Computed values

Compound & Symmetry & Case & Functional & Remark & Result & experiment \\
\hline
GaAl$_2$InPAs$_3$ & Pm & - & RPBE & - & computed direct gap E$_g$,dir 1.215 eV & - \\
SnGeO$_2$ & I4mm & - & SCAN & doubtful: it includes the strain energy of another functional's geometry & energy relative to the P4/nmm ordering -3.304 meV atom⁻¹ & - \\
ZrHfSr$_2$O$_6$ & P4/mbm & - & DFT (PBEsol) & - & density ρ 6.610 g/cm^3; average nearest-neighbor distance ⟨d$_{NN}$⟩ 2.175 Å; lattice parameter along the a axis 5.725 Å; unit-cell parameter c 8.292 Å & - \\
Sn$_3$CaO$_4$ & - & ultrathin sheet & HSE06@PBE & doubtful & ionization potential 5.77 eV & - \\
Mo$_3$NbS$_8$ & Pmm2 & +4.5% uniaxial strain along [001], other dimensions held & r2SCAN+D3(BJ) & - & computed E$_{gap}$ 0.00 eV & - \\
AlCu & R-3m & -1% biaxial strain in the (0001) plane & optB88-vdW & - & volume per atom 13.8 Å3/atom & unstrained AlCu (C2/m): volume 14.03 Å³/atom (diffraction) \\
V$_2$ZrNbSi$_4$ & Pmm2 & at 4 GPa & WC & - & D(E) averaged from about 0.2 eV below to about 0.2 eV above E$_F$ 0.688 states/eV per atom & - \\
NbZrH$_4$ & R$\bar{3}$m & - & PET-OMat-S (machine-learned potential) & without LO-TO splitting & highest phonon wavenumber at q = 0 (without LO–TO splitting) 1342 cm^-1 & - \\
zirconium diselenide & - & ultrathin sheet, +2.4% uniaxial strain along a shortest lattice vector & MACE-MPA-0 (machine-learned potential) & without LO-TO splitting & highest phonon wavenumber at q = 0 (without LO–TO splitting) 231 cm^-1 & - \\
Ti2GeO6 & C222 & +2.4% uniaxial strain along [100], other dimensions held & CHGNet 0.3.0 (machine-learned potential) & - & strain energy per atom 2.669 meV atom⁻¹; axial stress under uniaxial loading (tensile positive) 1.890 GPa & - \\
FeCo2Ni & I4/mmm & - & BLYP & - & D(E) averaged from about 0.2 eV below to about 0.2 eV above E$_F$ 0.977 states/eV per atom; mean magnitude of the group velocity on the Fermi surface 3.110 10⁵ m/s; spin polarisation in the vicinity of the Fermi level -68.96 %; largest single-site spin moment (m$_{max}$) 2.568 μ_B & - \\
Cs3CuNiO4 & Cmcm & - & PBE+U & - & lattice parameter along the a axis 6.492 Å; cell parameter along the b axis 10.33 Å; unit-cell parameter c 11.06 Å & - \\
VTa$_3$O$_{10}$ & Pm & +3% biaxial strain in the (001) plane, other dimensions held & DFT (r2SCAN) & - & average nearest-neighbor distance ⟨d$_{NN}$⟩ 1.849 Å; d$_{min}$(O–first shell) 1.598 Å; longest O–neighbour distance in the first coordination sphere 2.189 Å & - \\
Ga$_2$AlSb$_3$Se$_9$ & - & ultrathin sheet & hybrid DFT (HSE06) & doubtful & electron affinity 4.84 eV & - \\
SnIn$_2$Au$_3$ & C2/m & - & DFT (PBEsol) & doubtful & unit-cell parameter c 6.154 Å & - \\
Co & Fm-3m & -1.2% biaxial strain in the (001) plane & DFT (r2SCAN) & - & D(E) averaged from about 0.2 eV below to about 0.2 eV above E$_F$ 0.655 states/eV per atom; mean magnitude of the group velocity on the Fermi surface 5.358 10⁵ m/s; spin polarisation in the vicinity of the Fermi level -61.80 %; largest single-site spin moment (m$_{max}$) 1.894 μ_B; strain energy per atom 3.111 meV atom⁻¹; mean biaxial stress (tension positive) -3.414 GPa & Co (cubic close-packed (fcc), nanocrystalline, Fm-3m): ordered moment 1.8 μB (film, 21.6 nm, for Co, 300 K, SQUID magnetometry) \\
Ta3SbSe16I2 & F222 & - & DFT (PBE) & doubtful: it includes the strain energy of another functional's geometry & heat of formation -0.33 eV/atom & - \\
SnGe$_2$Si$_2$ & Cm & - & GFN1-xTB (tight binding) & - & G$_{Hill}$ 32.09 GPa; E$_{Hill}$ 84.12 GPa; Poisson's ratio (Voigt–Reuss–Hill average) 0.311; estimated Vickers hardness (empirical correlation) 4.845 GPa; polycrystalline longitudinal sound velocity 5.204 km s⁻¹; isotropic aggregate V$_S$ 2.727 km s⁻¹ & - \\
Ti$_2$HfO$_6$ & P$\bar{3}$m1 & - & DFT (r2SCAN) & - & computed E$_{gap}$ 1.97 eV & - \\
CrBr3 & R-3 & - & HSEsol & - & magnetization M 0.75 μ_B/atom & saturation moment per atom 0.75 μB (layered rhombohedral, magnetization) \\
GeSiO$_4$ & P2$_1$ & -1.5% biaxial strain in the (001) plane & DFT (PBEsol) & without LO-TO splitting & highest phonon wavenumber at q = 0 (without LO–TO splitting) 1129 cm^-1 & - \\
In$_3$Ag & Immm & - & MACE-MPA-0 (machine-learned potential) & doubtful: it relaxed to a cell whose proportions differ from the given one's by over 8% & volume per atom 25.2 Å3/atom & - \\
Co4NiSi10 & Immm & at 4 GPa & SevenNet-0 (machine-learned potential) & - & volume per atom 12.6 Å3/atom & - \\
Pb$_3$Sn$_2$Si$_3$ & R3m & -2% biaxial strain in the (0001) plane & DFT (PBE) & - & volume per atom 31.5 Å3/atom & - \\